Cu2HgS3 (Imm2); r2SCAN meta-GGA; magnetization M: 0.0 μ_B/atom
Heusler Pd2MnSb (Fm-3m); r2SCAN meta-GGA; magnetization M: 1.1 μ_B/atom [measured: saturation moment per atom = 1.1 μB (powder)]